Y2Sc2AlN5 (space group R3m), +1% uniaxial strain along [1-100] | GGA-PBEsol | V/N: 11.9 Å³/atom
LaRh2B2N (space group I4/mmm) | LAK | V/N: 13.0 Å³/atom
TaVMn (space group Imma) | HSE | V/N: 13.8 Å³/atom
Ru4VSc3 (space group P4/mmm) | HSE12 | V/N: 15.3 Å³/atom
Sn2CaSe3 (space group P-3m1) | r2SCAN+SOC | V/N: 27.3 Å³/atom
Ga2O3 (space group Pbcn), +0.5% biaxial strain in the (010) plane | GGA-PBEsol | V/N: 9.5 Å³/atom; vs observed: unstrained Ga2O3 (C2/m): volume = 10.44 Å³/atom (273 K, diffraction)
Rb2TlGaSe6 (space group Cm) | MS1 | V/N: 31.5 Å³/atom
Pt9TiHf2 (space group P-3m1) | HSE | V/N: 15.7 Å³/atom
LiGeP (space group R3m) | BEEF-vdW | V/N: 23.6 Å³/atom
MoAu (space group Pmmn) | r²SCAN | V/N: 16.6 Å³/atom
Ag3AsO4 (space group P-43n) | PET-OMAD-S (machine-learned potential) | V/N: 14.2 Å³/atom; vs observed: volume = 14.31 Å³/atom (diffraction)
ordered Mg0.25Cd0.75S (space group C2/m) | OFR2 | V/N: 19.3 Å³/atom
Al4Ru5Nb (space group P4/mmm) | PET-OMat-S (machine-learned potential) | V/N: 14.1 Å³/atom
RhLiSe2 (space group P-3m1) | GGA-PBEsol | V/N: 17.5 Å³/atom
Ga5AsSb4 (space group R3m) | r²SCAN | V/N: 27.6 Å³/atom
Sc2TiGeC (space group P4/mmm) | GGA-PBEsol | V/N: 15.9 Å³/atom
trigonal BaSi2 | GGA-PBEsol | V/N: 24.6 Å³/atom; vs observed: volume = 25.20 Å³/atom (diffraction)
MoNiRu (space group P-6m2) | r²SCAN | V/N: 13.4 Å³/atom
LuAlNb2O8 (space group Cm) | MS0 | V/N: 13.3 Å³/atom
hcp Ag (space group P63/mmc) | mBEEF | V/N: 17.5 Å³/atom; vs observed: volume = 17.81 Å³/atom (diffraction)
YSH (space group P-6m2) | r²SCAN | V/N: 15.2 Å³/atom
LiBa2RuO6 (space group Fm-3m) | GGA-PBEsol | V/N: 12.7 Å³/atom
ZnBeGeTe4 (space group I-4) | mBEEF | V/N: 29.2 Å³/atom
Ga3ZnBa (space group I-4m2) | GGA-PBEsol | V/N: 21.3 Å³/atom